Computed values

We ran PET-OMAD-S (machine-learned potential) on RhKSe2 [R-3m] and found that its lowest zone-center optical phonon frequency (negative if imaginary) is 100.9 1/cm.

When Cu4Hf3SiGe [P-6] is calculated with r2SCAN, the average DOS within approximately ±0.2 eV of the Fermi level is 0.305 states/eV per atom.

When ordered PbS0.25Se0.5Te0.25 [P2/m] is calculated with PET-OMAD-S (machine-learned potential), the mean atomic volume is 29.1 Å³/atom.

We ran PBEsol on Fe3YBa2O8 [P4/mmm] and found that its mean atomic volume is 12.1 Å³/atom.

We ran HSE06 on BiScS3 [R3c] (-2% (0001) biaxial strain) and found that its length of lattice vector a is 6.690 Å, its c lattice constant is 18.18 Å, its mass per unit volume is 4.949 g/cm^3, its mean NN distance is 2.583 Å, its smallest first-neighbour distance of bismuth is 2.757 Å and its longest Bi–neighbour distance in the first coordination sphere is 2.820 Å.

We ran GLLB-SC on β-KrF2 [P42/mnm] (at 3 GPa) (remark: doubtful) and found that its CBM effective mass is 1.30 mₑ.

We ran r2SCAN+D3(BJ) on W3VSe8 [P-6m2] (remark: doubtful: so small a gap may close between the k-points) and found that its calculated band gap is 0.05 eV.

We ran WC on InMnNb2 [P4/mmm] (-0.5% (001) biaxial strain) and found that its average DOS within approximately ±0.2 eV of the Fermi level is 0.761 states/eV per atom and its average Fermi velocity is 3.400 10⁵ m/s.

When Rh5NiMo4Mg2 [I4/mmm] (-2% (001) biaxial strain) is calculated with r2SCAN, the average DOS within approximately ±0.4 eV of the Fermi level is 0.628 states/eV per atom and the average in-plane normal stress (+ tensile, − compressive) is -7.863 GPa.

When SnBa2Te3 [P-3m1] is calculated with r2SCAN, the G_VRH is 18.99 GPa, the VRH Young's modulus is 48.11 GPa, the stiffness matrix element C11 is 57.32 GPa, the stiffness matrix element C12 is 17.11 GPa and the stiffness matrix element C13 is 27.23 GPa.

We ran Stillinger-Weber (force field) on Cd7STe6 [R3m] and found that its stiffness matrix element C44 is 19.79 GPa, its Hill-averaged Poisson ratio is 0.292, its polycrystalline P-wave velocity is 3.576 km/s, its polycrystalline shear wave velocity is 1.937 km/s and its Debye temperature ΘD from the average sound velocity is 201.6 K.

Experiment gives unstrained MgGeO3 (Pbca) an optical gap of 5.68 eV (polycrystal, 295 K, diffuse reflectance). When ilmenite-type MgGeO3 [R-3] (-0.5% uniaxial strain along [1-100]) is calculated with optPBE-vdW, the calculated lowest direct band-gap energy E_dir is 3.854 eV.